With r2SCAN+rVV10, we obtain for Hf2Sn in Cmmm a ΔEf of -0.36 eV/atom.
Calculations on ScPdNi4 in F-43m with HSE06 yield a theoretical band gap Eg of 0.00 eV.
Calculations on Sc2SbSe in R-3m with r2SCAN (remark: without LO-TO splitting) yield a maximum zone-center phonon frequency (no LO-TO splitting) of 232 1/cm.
With PBEsol, we obtain for Cu2Ag5 in C2/m a ΔEf of 0.08 eV/atom.
Calculations on LaHf2Hg3In6 in C2/m with MACE-MPA-0 (machine-learned potential) yield a lowest optical-branch frequency at the BZ center (negative for an imaginary mode) of 36.84 1/cm.
Calculations on HfV2Al4 in I4/mmm with HSE03+SOC (remark: without LO-TO splitting) yield a maximum zone-center phonon frequency (no LO-TO splitting) of 417 1/cm.
With DD-RSH-CAM, we obtain for Ca2BeN2 in I4/mmm (on the lattice of Sr2BeN2) a theoretical minimum vertical band gap of 2.199 eV.
With PBEsol, we obtain for In3NAsSb in P3m1 (+0.5% uniaxial strain along [1-100]) (remark: doubtful) a resistivity ρ at 300 K of 112.3 uOhm cm.
With HSE06, we obtain for CoB in Pnma (-0.8% biaxial strain in the (001) plane) a cell volume per atom of 7.3 Å^3/atom. When unstrained CoB (Pnma) is measured, the volume is 7.86 Å³/atom (diffraction).
Calculations on V6Mo3Ti2Cr in Immm with PBEsol yield a bulk modulus K of 202 GPa.
With rVV10, we obtain for Sb3AsO4F4 in P1 a cell volume per atom of 16.8 Å^3/atom.
Calculations on CaMnAgGe2 in F222 with SevenNet-l3i5 (machine-learned potential) yield a cell volume per atom of 19.9 Å^3/atom.
Calculations on MoRuGe in P-6m2 with SCAN yield a DOS near EF (about ±0.2 eV) of 0.330 states/eV per atom and a mean magnitude of the group velocity on the Fermi surface of 5.556 10⁵ m/s.
With LDA, we obtain for In2SbTe in P4/mmm a theoretical band gap Eg of 0.00 eV.
Calculations on Cd2ScBiO6 in R3 with SCAN yield a theoretical minimum vertical band gap of 1.743 eV.
With r2SCAN+D3(BJ), we obtain for 1T-vanadium diselenide (-1.6% biaxial strain in the (0001) plane) a unit cell dimension a of 3.347 Å, a c-axis length of 6.166 Å, a theoretical density of 5.800 g/cm3, a mean nearest-neighbor separation of 2.478 Å, a shortest Se–neighbor distance in the first coordination shell of 2.478 Å and a first-shell Se bond distance (max.) of 2.478 Å. As measured, unstrained VSe2 (octahedral coordination, P-3m1) has a = 3.359, c = 6.108 Å.
Calculations on LaScO3 in P63/mmc with r2SCAN+D3(BJ) yield a static dielectric constant κ of 18.4. In the lab, LaScO3 (Pnma) shows a static permittivity of 30 (298 K).
With HSE06, we obtain for Mg2La2Ag3AuIn2 in C2 (on the lattice of Mg2La2Ag3AuAl2) a DOS near EF (about ±0.2 eV) of 0.585 states/eV per atom.
Calculations on YScAg4 in C2/m with SevenNet-0 (machine-learned potential) (remark: without LO-TO splitting) yield a maximum zone-center phonon frequency (no LO-TO splitting) of 210 1/cm.
Calculations on CaYPt2 in P4/mmm (-0.75% uniaxial strain along [001]) with PBEsol yield a DOS near EF (about ±0.2 eV) of 0.414 states/eV per atom, a mean magnitude of the group velocity on the Fermi surface of 7.146 10⁵ m/s, an energy relative to the unstrained structure of 0.215 meV atom⁻¹ and a uniaxial stress (tension positive) of -0.628 GPa.
With GW (G₀W₀@r2SCAN), we obtain for Na2SiSeO6 in R3 (+1.5% biaxial strain in the (11-20) plane) a theoretical band gap Eg of 5.83 eV.
Calculations on Cd2SnSe2S2 in Fmm2 with LDA yield a cell volume per atom of 25.7 Å^3/atom.
Calculations on Cu2GeS4 in I-42m with vdW-DF-cx yield a DOS near EF (about ±0.2 eV) of 0.779 states/eV per atom.
With SOGGA, we obtain for KPH2 in Imm2 (remark: without LO-TO splitting) a maximum zone-center phonon frequency (no LO-TO splitting) of 2257 1/cm.